Computed values

GeSb$_2$Se$_2$Te$_2$ in R3m, free-standing 2D crystal, 1 layer
functional: rev-vdW-DF2
ΔE$_f$: -0.13 eV/atom

NbW2MoS8 in P-6m2
functional: r²SCAN+D3(BJ)
ΔE$_f$: -1.06 eV/atom

Ta$_3$B$_2$ in P4/mbm
functional: r2SCAN meta-GGA
remark: doubtful: it includes the strain energy of another functional's geometry
ΔE$_f$: -0.72 eV/atom

Li6CuAl in P-6m2
functional: PET-OMAD-S (machine-learned potential)
ΔE$_f$: 0.00 eV/atom

MoW$_2$S$_3$Se$_3$ in Cm
functional: r²SCAN+rVV10
remark: doubtful: it includes the strain energy of another functional's geometry
ΔE$_f$: -0.82 eV/atom

Al$_3$In$_3$AsPSb$_4$ in Cm
functional: GGA-PBE
ΔE$_f$: -0.15 eV/atom

NbTaAsP in Imm2
functional: SevenNet-l3i5 (machine-learned potential)
ΔE$_f$: -0.80 eV/atom

3R-tungsten disulfide in R3m
functional: optB88-vdW
remark: doubtful: it includes the strain energy of another functional's geometry
ΔE$_f$: -1.01 eV/atom
measured: WS2 (P63/mmc): formation enthalpy -259.4 kJ/mol (thermochemical tables)

Ta4NbMoC6 in Cm
functional: r²SCAN+rVV10
remark: doubtful: it includes the strain energy of another functional's geometry
ΔE$_f$: -0.60 eV/atom

AgCuS in Cmcm
functional: GGA-PBE
ΔE$_f$: -0.11 eV/atom

TiAl3-type Ga$_3$Ta
functional: r2SCAN meta-GGA
remark: doubtful: it includes the strain energy of another functional's geometry
ΔE$_f$: -0.22 eV/atom

LiGe$_2$N$_3$ in Cmc2$_1$
functional: GGA-PBEsol
ΔE$_f$: -0.43 eV/atom